Simulation summary

Formula  Space group  Case  Theory  Remark  Computed minimum direct band gap [eV]  experiment
wurtzite MgO  P63mc  (11-20) surface, 6.6 Å film  GGA-PBEsol  -  3.071  bulk MgO (Fm-3m): band gap = 7.8 eV (direct)
ordered BiBr0.5I2.5  Cm, monoclinic  two-dimensional (2D) nanosheet, 4 layers thick  HSE06  -  2.846  -
CdI2-type stannic selenide  -  two-dimensional (2D) nanosheet, 5 layers thick  HSEsol  -  1.429  bulk SnSe2 (CdI2 type, P-3m1): smallest direct gap = 1.62 eV (single crystal, 300 K, forbidden direct transitions, optical absorption edge)
ordered Ga1.5Al0.5NP  Cm, monoclinic  -  GGA-PBEsol  -  0.389  -
zinc-blende aluminium nitride  -  (110) surface plane, 9.3 Å thin film  HSE06  -  4.184  AlN (F-43m): smallest direct gap = 5.93 eV (film, spectroscopic ellipsometry)
beta-tritin tetranitride  P63/m, hexagonal  -  rev-vdW-DF2  -  0.277  Sn3N4 (γ, spinel, Fd-3m): band gap = 1.6 eV (direct, approximate)
InBr3  C2/m  sheet, 1 layer  HSE06@PBE  doubtful: the k-points may have missed a band edge, or a crossing of bands  4.178  -
ordered Mg0.75Zn0.25O  R-3m, rhombohedral  (11-20) surface plane, 7.5 Å thin film  vdW-DF-C09  -  1.388  -
beta-trisilicon tetranitride  -  (0001) surface plane, 7.3 Å thin film  PBE+D3(BJ)  -  1.875  bulk Si3N4 (γ, spinel, Fd-3m): band gap = 5.05 eV (direct)
zinc-blende magnesium selenide  -  -  PBE+D3(BJ)  -  2.554  band gap = 4.05 eV (zinc blende, 300 K)
Y2GaInN4  R-3m  (11-20) surface, 8.4 Å film  HSEsol  -  1.674  -
monoclinic AlGaO3  C2/m  -  GGA-PBEsol  -  3.178  AlGaO3 (alloy, R-3c): band gap = 6.45 eV (film, XPS energy-loss onset)